Calculated properties

compound & space group & case & method & remark & result & expt. \\
\hline
hexagonal close-packed Zn & - & - & PBEsol & - & unit-cell edge length a 2.609 Å; c-axis length 4.797 Å; ρ 7.676 g cm⁻³; average nearest-neighbor distance ⟨d$_{NN}$⟩ 2.609 Å & a = 2.66, c = 4.96 Å (hcp), density 7133 kg/m³ (hcp, 298 K) \\
Ca$_2$O$_9$SrTi$_3$ & Amm2 & [100] axis strained uniaxially by -4.5% & PBEsol & - & V/N 11.5 Å³/atom & - \\
NiAs-type PtSb & P6$_3$/mmc & - & r²SCAN & without LO-TO splitting & highest phonon wavenumber at q = 0 (without LO–TO splitting) 179 1/cm & - \\
W4TaSi7 & Amm2 & at 4 GPa & vdW-DF-cx & - & mean density of states in a window of roughly ±0.4 eV centred on E$_F$ 0.339 states/eV per atom & - \\
2H-SiC & P63mc & - & LDA & - & calculated band gap 2.17 eV & band gap 3.3 eV (2H, 298 K, indirect, approximate) \\
O$_4$TiV & Pmn2$_1$ & - & PBE & - & V/N 10.4 Å³/atom & - \\
N$_5$NbTi$_4$ & C2/m & [100] axis strained uniaxially by +1% & PBE & - & mean density of states in a window of roughly ±0.2 eV centred on E$_F$ 0.437 states/eV per atom; E$_{strained}$ − E$_{unstrained}$ 1.110 meV/atom; uniaxial tensile stress (negative in compression) 3.704 GPa & - \\
Ni2Pt2GeSi3 & Pm & at 5 GPa & PBEsol & - & first-shell Ni bond distance (max.) 2.884 Å; relative volume variation -2.543 % & - \\
Cs2Cd2Cl3I3 & P-4m2 & - & PBEsol & - & V/N 35.0 Å³/atom & - \\
moncheite (PtTe$_2$) & - & - & optB88-vdW & - & mean density of states in a window of roughly ±0.2 eV centred on E$_F$ 0.438 states/eV per atom & - \\
InO$_4$V & I4$_1$/a & in the YVO$_4$ lattice & B3LYP & - & calculated band gap 3.27 eV & - \\
ordered W$_{0.5}$Mo$_{0.5}$SSe & P$\bar{6}$m2 & [1$\bar{1}$00] axis strained uniaxially by +1% & LDA & - & V/N 18.2 Å³/atom & - \\
gamma-GeMg$_2$O$_4$ & - & - & PBEsol & - & V/N 10.1 Å³/atom & volume 10.01 Å³/atom (diffraction) \\
BN & F$\bar{4}$3m & - & LAK & - & Hill-averaged Poisson ratio 0.106; empirically estimated Vickers hardness 62.03 GPa; longitudinal wave velocity of the polycrystalline aggregate 16.42 km s⁻¹; polycrystalline shear wave velocity 10.90 km s⁻¹; elastic-constant Debye temperature T$_D$ 1958 K & Poisson's ratio 0.12 (cubic, polycrystal, 298 K), Knoop hardness 4700 kgf/mm² (cubic, 298 K), longitudinal speed of sound 16000 m/s, or 16 km/s (zinc blende, orientational average, inelastic X-ray scattering), transverse speed of sound 11200 m/s (zinc blende, orientational average, inelastic X-ray scattering), Debye temperature 1730 K (cubic, zinc blende) \\
Co2OF2 & C2/m & - & rev-vdW-DF2 & - & ρ 4.006 g cm⁻³; average nearest-neighbor distance ⟨d$_{NN}$⟩ 1.894 Å; unit-cell edge length a 9.687 Å; b 5.997 Å; c-axis length 5.027 Å; lattice angle β of the conventional cell 102.6 ° & - \\
ZrSi3O8 & C222 & - & WC & doubtful & electron effective mass m* 2.20 m0 & - \\